Within r2SCAN+rVV10, CSe2 (carbon diselenide) (space group P4_2/mnm, no. 136) (pressurized to 6 GPa) is found to have a ΔV/V_0 of -28.16 %.

D03 trimanganese silicide was studied in DFT-PBEsol (remark: doubtful), where its unit cell dimension a equals 5.566 angstrom, its crystallographic density D_x equals 7.431 g/cm3, its mean NN distance equals 2.410 angstrom, its shortest Mn–X distance (X in the first shell) equals 2.410 angstrom and its distance from manganese to the furthest atom in its first coordination sphere equals 2.410 angstrom. In the lab, Mn3Si (Fm-3m) shows a = 5.72 Å (D0_3) and a density of 6.6 g/cm³ (cubic, theoretical density).

Within DFT (r2SCAN), Ni1 Pd2 Sc1 (space group P4/mmm, no. 123) (spin polarisation off) is found to have a density of states within about 0.4 eV of the Fermi energy of 0.874 states/eV per atom.

Within r2SCAN+rVV10, rhombohedral boron nitride is found to have an electron effective mass of 0.49 m₀.

C6F4Cl2 (space group P21/c) was studied in r2SCAN+D3(BJ)-ATM, where its volume per atom equals 15.3 Å³ per atom.

Ag2 Pd5 Zr1 (space group I4/mmm, no. 139) was studied in EAM (force field), where its polycrystalline shear modulus in the Voigt-Reuss-Hill approximation equals 30.83 GPa, its Young's modulus (Voigt–Reuss–Hill average) equals 85.79 GPa, its stiffness matrix element C11 equals 150.7 GPa, its stiffness matrix element C12 equals 122.9 GPa, its stiffness matrix element C13 equals 121.6 GPa and its stiffness matrix element C33 equals 150.9 GPa.

Within SevenNet-l3i5+D3(BJ) (machine-learned potential), CdAl2O4 (cadmium aluminum oxide) (space group P2_1/m, no. 11) is found to have an enthalpy of formation of -2.49 eV/atom. Experimentally, CdAl2O4 (phase not stated) has a formation enthalpy of -1919 kJ/mol (298 K).

HgCd4S5 (space group I-4) was studied in optB88-vdW, where its calculated smallest valence-to-conduction band gap at the same k-point equals 0.746 eV.

Within hybrid DFT (HSE06), B7N2P5 (space group I-4m2) is found to have an energy at which optical absorption first reaches 10 per micrometre of 4.411 eV, an optical reflectivity at a wavelength of 589 nm of 23.68 %, a n(589 nm) of 2.895, a n(193 nm) of 3.962 and a k at 193 nm of 1.139.

Within DFT (r2SCAN), C2 Hf3 Nb1 Si2 (space group P3m1, no. 156) (+4.5% strain along [1-100], no Poisson relaxation) is found to have a mean NN distance of 2.393 angstrom, a shortest Si–X distance (X in the first shell) of 2.718 angstrom and a distance from silicon to the furthest atom in its first coordination sphere of 2.830 angstrom.

NiSbSn (space group R-3m) (-0.5% biaxial strain in the (0001) plane) was studied in DFT (r2SCAN), where its density of states within about 0.2 eV of the Fermi energy equals 0.489 states/eV per atom, its strain energy per atom equals 0.121 meV per atom and its mean biaxial stress (tension positive) equals -0.159 GPa.

Au9 Mn1 Ta2 (space group P4/mmm, no. 123) was studied in DFT-PBEsol, where its bulk elastic modulus equals 173 GPa.

Au3 Mn1 Ti4 (space group P4/mmm, no. 123) was studied in MACE-MPA-0 (machine-learned potential), where its volume per atom equals 16.2 Å³ per atom.

C10H10Br4 (space group P2_1/c, no. 14) (pressurized to 6 GPa) was studied in r2SCAN+D3(BJ), where its unit cell dimension a equals 6.235 angstrom, its lattice parameter b equals 9.472 angstrom, its lattice parameter c equals 8.356 angstrom, its crystallographic density D_x equals 3.107 g/cm3, its mean NN distance equals 1.280 angstrom and its shortest Br–X distance (X in the first shell) equals 1.968 angstrom. Experiment gives C10H10Br4 (P21/c) a = 6.97, b = 9.88, c = 9.235 Å (single crystal, 298 K, single-crystal X-ray diffraction, on the paper's own axes).

Au2 La1 Li2 (space group I4/mmm, no. 139) (biaxially strained by -0.8% in the (001) plane) was studied in PBEsol+D3(BJ), where its calculated bandgap energy equals 0.00 eV.

Within hybrid DFT (HSE06), Cs2 O2 Pd1 (space group Immm, no. 71) (fixed Rb2PdO2 cell) is found to have a calculated smallest valence-to-conduction band gap at the same k-point of 3.023 eV.

AgF2 (silver difluoride) (space group Immm, no. 71) (biaxially strained by +4.5% in the (010) plane, cell otherwise fixed) was studied in vdW-DF-cx, where its calculated bandgap energy equals 0.00 eV. Experiment gives unstrained AgF2 (alpha-AgF2, Pbca) a band gap of 2.2 eV (ceramic, spectroscopic ellipsometry).

Nb3 Ru5 Ti2 (space group P4/mmm, no. 123) was studied in PET-MAD-S 1.6 (machine-learned potential), where its polycrystalline shear modulus in the Voigt-Reuss-Hill approximation equals 69.18 GPa, its Young's modulus (Voigt–Reuss–Hill average) equals 183.7 GPa, its stiffness matrix element C11 equals 281.0 GPa, its stiffness matrix element C12 equals 104.8 GPa, its stiffness matrix element C13 equals 139.0 GPa and its stiffness matrix element C33 equals 270.9 GPa.

O1 Sc2 Sn1 (space group P6_3/mmc, no. 194) was studied in DFT (r2SCAN), where its enthalpy of formation equals -1.85 eV/atom.

Fe1 Mn1 Ni2 (space group Pmm2, no. 25) was studied in mBEEF (remark: doubtful: it includes the strain energy of another functional's geometry), where its energy relative to the Pmmm ordering equals 32.65 meV per atom.

Within DFT (r2SCAN), Ir1 Ni1 Si1 (space group P4/nmm, no. 129) is found to have a crystallographic density D_x of 12.57 g/cm3, a mean NN distance of 2.330 angstrom, a unit cell dimension a of 3.511 angstrom, a lattice parameter c of 5.980 angstrom and an average nearest-neighbor distance at the 13-coordinate Ir site of 2.746 angstrom.

As2SnTeSe4 (space group P1) was studied in GW (G0W0 from HSE06), where its calculated smallest valence-to-conduction band gap at the same k-point equals 1.977 eV.

Within HISS, Co1 Pt7 (space group Fm-3m, no. 225) (biaxially strained by +2% in the (001) plane) is found to have a calculated bandgap energy of 0.00 eV.

Within DFT-PBEsol, TiPtSi (space group P-62m) is found to have a polycrystalline shear modulus in the Voigt-Reuss-Hill approximation of 100.9 GPa, a Young's modulus (Voigt–Reuss–Hill average) of 260.2 GPa, a stiffness matrix element C11 of 349.4 GPa, a stiffness matrix element C12 of 146.4 GPa, a stiffness matrix element C13 of 143.6 GPa and a stiffness matrix element C33 of 290.3 GPa.